DFT results

## hexagonal SrZnGa in P63/mmc, #194
r²SCAN results
net moment: 0.0 μB/atom

## Rb2SiF6 in Fm-3m
r2SCAN0 results
calculated band gap: 11.0 eV

## CoCr5O9 in P-3
r2SCAN+U results
remark: the magnetic order is undecided
net moment: 0.0 μB/atom

## O3-NaVS2 in R-3m
r²SCAN results
volume: 18 Å³/atom
observed: NaVS2 (R3m): volume = 16.98 Å³/atom (diffraction)

## cubic Cs2RbBiF6 in Fm-3m, #225
DD-r2SCANH with spin-orbit coupling results
excess of the least direct gap over the band gap by DD-r2SCANH: 0.03 eV

## orthorhombic potassium metaarsenate in P212121, #19
r²SCAN results
electronic permittivity by r2SCAN: 2.44

## tetragonal K3ZnH5 in I4/mcm, #140
DD-RSH-CAM with spin-orbit coupling results
calculated excess of the least direct gap over the band gap by DD-RSH-CAM: 0.05 eV

## NaLuF4 in P3
HSE06 results
calculated least direct gap: 9.62 eV
density: 6.41 g/cm³

## orthorhombic LaBiTe in Pnma, #62
HSE06 results
calculated band gap: 0.5 eV

## cubic RbTe2O6 in Fd-3m, #227
r2SCAN+rVV10 results
density: 5.20 g/cm³
cohesive energy: 3.87 eV/atom
states at Fermi level: 0.04 per eV per atom

## tetragonal GdCo2B2 in I4/mmm, #139
r²SCAN results
bulk modulus: 152 GPa

## monoclinic niobium dioxide in P21/c, #14
r2SCAN+D4 results
energy of formation: -2.8 eV/atom
observed: NbO2 (I41/a): formation enthalpy = -795.7 kJ/mol, or -2.749 eV/atom (298 K)